Calculated properties

With EV93, we obtain for AlBGaP3 in Imm2 (at the lattice parameters of InAlBP3) a calculated energy gap of 1.39 eV.

Calculations on C10H8N2S2 in P21/c (P = 1 GPa) with rVV10 yield a volume of 9.9 Å³/atom. Experimentally, C10H8N2S2 (P21/c) at ambient pressure has a volume of 10.94 Å³/atom (153 K, diffraction).